Computed values

Formula & Case & lab value & Functional & Resistivity at 300 K [μΩ cm] \\
\hline
fcc aluminum & biaxially strained by +0.8% in the (111) plane & unstrained Al (Fm-3m): resistivity 2.65 μΩ cm (polycrystal, 293 K, handbook value) & DFT-r2SCAN & 2.2 \\